Simulation summary

Calculations on chalcocyanite (CuSO$_{4}$) with vdW-DF2 yield an E$_{form}$ of -1.07 eV atom⁻¹. In experiments on it, the formation enthalpy is -184.36 kcal/mol (chalcocyanite).

Calculations on MgZn2-type HfAl$_{2}$ with AM05 yield an E$_{form}$ of -0.46 eV atom⁻¹.

Calculations on pyromorphite (Pb$_{5}$(PO$_{4}$)$_{3}$Cl) with PBE+D3 yield a high-frequency relative permittivity of 4.39.

Calculations on zincblende CdTe (F$\bar{4}$3m) with r2SCAN+D3 yield a calculated smallest direct gap of 1.22 eV. As measured, it has a band gap of 1.49 eV (zincblende, 298 K, direct).

With revPBE+D3, we obtain for HoIr2 (Fd-3m) a mean atomic volume of 17.3 Å³/atom. Experiment gives it a volume of 17.60 Å³/atom (diffraction).

Calculations on hexagonal close-packed Lu with vdW-DF2 yield a bulk elastic modulus of 46 GPa. In the lab, it shows a bulk modulus of 47.6 GPa (CRC handbook value).

Calculations on 211 MAX phase Nb$_{2}$AlC with PBE+D3 (remark: without LO-TO splitting) yield a maximum zone-center phonon frequency (no LO-TO splitting) of 651 cm⁻¹.

Calculations on chalcopyrite CdSnP$_{2}$ (I$\bar{4}$2d) (based on the r²SCAN-rVV10 crystal structure) with G₀W₀@r2SCAN yield a calculated band gap of 1.22 eV. As measured, it has a band gap of 1.17 eV (chalcopyrite, direct, lowest interband transition A).